Benchmark for Tb2O(SeO3)2 (P42/ncm)

### Volume
| source | value | notes |
|---|---|---|
| DFT (r2SCAN) | 13.32 Å³/atom | calculated |
| lab | 13.43 Å³/atom | diffraction |